Computed values

| crystal | space group | case | functional | remark | result | experiment |
|---|---|---|---|---|---|---|
| Ba5P4 | Cmce, #64 | - | LDA | - | computed band gap Eg 0.82 eV | - |
| Hf4NbC2N3 | Cm, #8 | Cl incorporated on the C sublattice (ClC) (site 1 of 2), 1-in-6 replacement | r²SCAN+SOC | doubtful: it includes the strain energy of another functional's geometry | ΔE_sub 3.35 eV | - |
| ScGaAlN3 | P63mc, #186 | P incorporated on the N sublattice (PN) (next to 3 Al and 1 Sc), 1-in-18 replacement | r²SCAN | - | ΔE_sub 1.70 eV | - |
| CsNa2TaSeS3 | Cm, #8 | - | MACE-MPA-0 (machine-learned potential) | - | mean atomic volume 31.7 Å3/atom | - |
| Dion–Jacobson layered perovskite CsBa2Nb3O10 | - | - | PBEsol | - | computed maximum bandgap in the neighbourhood of the Fermi energy 1.404 eV; computed energy of the lowest unoccupied state relative to the highest occupied state 1.404 eV | band gap 3.25 eV (powder, diffuse reflectance) |
| Mn2CuGe | P4/mmm | neutral Mn-on-Ge antisite, 32-atom cell | PBEsol | doubtful | electronic density of states near the Fermi level (within about 0.4 eV) 0.702 states/eV per atom; electron spin polarization in an energy window around EF -12.64 %; net spin magnetisation per cell 36.6 μB; largest atomic spin magnetic moment 2.800 μB | - |
| SrCoO6At | P312, #149 | neutral At self-interstitial (At_i), 27-atom simulation cell | HSE06 | - | computed energy of the lowest unoccupied state relative to the highest occupied state 0.000 eV | - |
| BeZnCuGaS4 | I-4 | - | PET-MAD-S 1.6+D3(BJ) (machine-learned potential) | - | mean atomic volume 17.4 Å3/atom | - |
| Ca2Y2Au3 | R-3m | neutral Y vacancy, 28-atom cell | MVS | - | electronic density of states near the Fermi level (within about 0.4 eV) 0.732 states/eV per atom | - |
| cesium tetrafluoroaluminate | P-62m, #189 | Zn incorporated on the Al sublattice (ZnAl), 1-in-6 replacement | WC | - | net spin magnetisation per cell 0.996 μB; largest atomic spin magnetic moment 0.236 μB | - |
| PbCdBr2I2 | C2/m | neutral Br-on-I antisite, 36-atom cell, from the pure elements | MACE-MPA-0+D3(BJ) (machine-learned potential) | - | formation energy E_f -0.33 eV | - |
| LaNi3PtGa6 | Amm2, #38 | - | HSE06 | - | mean atomic volume 15.6 Å3/atom | - |
| Ba5Sb4 | P21/c, #14 | Bi incorporated on the Sb sublattice (BiSb) (7-fold site), 1-in-16 replacement | PBEsol | - | computed energy of the lowest unoccupied state relative to the highest occupied state 0.180 eV | - |
| Ba3Al5 | P63/mmc, #194 | - | r²SCAN | - | lattice parameter a 6.026 Å; c lattice constant 14.91 Å | - |
| Mg3Ir2RhSn3 | P-62m | neutral Ir vacancy, 27-atom cell, from the pure elements | r²SCAN+SOC | doubtful: it includes the strain energy of another functional's geometry | formation energy E_f 1.37 eV | - |
| Mg2Cd2STe3 | Cm | (010) surface, 11.1 Å film | HSE06 | - | avg. NN distance rNN 2.622 Å; distance between the top and bottom atomic planes of the slab 9.656 Å; shortest interatomic distance 2.412 Å | - |
| CoNi7 | Fm-3m, #225 | Pd incorporated on the Ni sublattice (PdNi) (next to 12 Ni), 1-in-28 replacement | r²SCAN | - | electronic density of states near the Fermi level (within about 0.4 eV) 1.012 states/eV per atom; electron spin polarization in an energy window around EF -72.14 %; net spin magnetisation per cell 27.75 μB; largest atomic spin magnetic moment 1.966 μB | - |
| Ba6PN2 | C2/m | (010) surface, 6.2 Å film | HSE06 | doubtful: it includes the strain energy of another functional's geometry | γ_surf 0.30 J m⁻² | - |
| K4Li2AlGaP4 | I222, #23 | - | PET-OMAD-S (machine-learned potential) | - | Hill-averaged shear modulus GH 20.42 GPa; modulus of elasticity (Hill average) 49.62 GPa; frequency of the highest optical mode at Γ in the computed cell 385.9 cm^-1; energy of mixing ΔE_mix (reference states: K2LiAlP2 and K2LiGaP2, both in space group Ibam) 0.408 meV atom⁻¹; Poisson's ratio from the Hill-averaged bulk and shear moduli 0.215; longitudinal acoustic velocity (polycrystalline average) 4.843 km s⁻¹ | - |
| HfZrS2Se2 | P21/m, #11 | neutral Se on the Hf site (SeHf), pure-element reservoirs, 24-atom supercell | optB88-vdW | doubtful: it includes the strain energy of another functional's geometry | formation energy E_f 5.62 eV | - |
| Ti6CSb2 | Fm-3m, #225 | (101) slab, 19.1 Å thick | BEEF-vdW | - | electronic density of states near the Fermi level (within about 0.2 eV) 1.065 states/eV per atom | - |
| VSnS2Se2 | Pm, #6 | 2D slab, 2L | r²SCAN+D3(BJ) | doubtful | vacuum work function 5.99 eV | - |
| Mg2HfO4 | C2/m, #12 | (100) slab, 10.6 Å thick | HSE06 | - | electron affinity (EA) 1.74 eV | - |
| KIrF6 | R-3m | (11-20) surface, 11.4 Å film | LDA | - | vacuum work function 7.09 eV | - |
| strontium hydride fluoride | P4/nmm, #129 | - | GLLB-SC | - | computed Eg^dir 6.322 eV | - |
| 1T-titanium disulfide | P-3m1, #164 | Cr incorporated on the Ti sublattice (CrTi), 1-in-9 replacement | HSE06 | doubtful: the moment doesn't fit the electron count, so bands are partly filled on this k-mesh | computed maximum bandgap in the neighbourhood of the Fermi energy 0.585 eV; computed energy of the lowest unoccupied state relative to the highest occupied state 0.000 eV; net spin magnetisation per cell 2.75 μB; largest atomic spin magnetic moment 2.933 μB | undoped TiS2 (1T, P-3m1): band gap 0.17 eV |
| BaCaAs2 | P-6m2, #187 | (11-20) slab, 11.8 Å thick | TASK | - | electron affinity (EA) 2.09 eV | - |
| LiZr3 | I4/mmm | neutral Li-on-Zr antisite (site 2 of 2), 32-atom cell, Zr-rich | optB88-vdW | doubtful: it includes the strain energy of another functional's geometry | formation energy E_f 0.27 eV | - |
| MnPd5S | P4/mmm, #123 | Mg incorporated on the Mn sublattice (MgMn), 1-in-4 replacement | optPBE-vdW | - | electronic density of states near the Fermi level (within about 0.4 eV) 0.444 states/eV per atom; electron spin polarization in an energy window around EF 12.02 %; net spin magnetisation per cell 14.57 μB; largest atomic spin magnetic moment 4.063 μB | - |
| AgGa2Se4 | P-42m | neutral O interstitial, 28-atom cell | PBEsol | - | electronic density of states near the Fermi level (within about 0.4 eV) 0.293 states/eV per atom | - |
| PtAg2 | P2/m, #10 | (100) slab, 13.9 Å thick | r²SCAN+SOC | - | vacuum work function 4.75 eV | - |
| Mg3HfIn4 | C2/m, #12 | Cd incorporated on the Mg sublattice (CdMg) (next to 4 Hf and 8 In), 1-in-12 replacement | HSE06 | - | electronic density of states near the Fermi level (within about 0.4 eV) 0.402 states/eV per atom | - |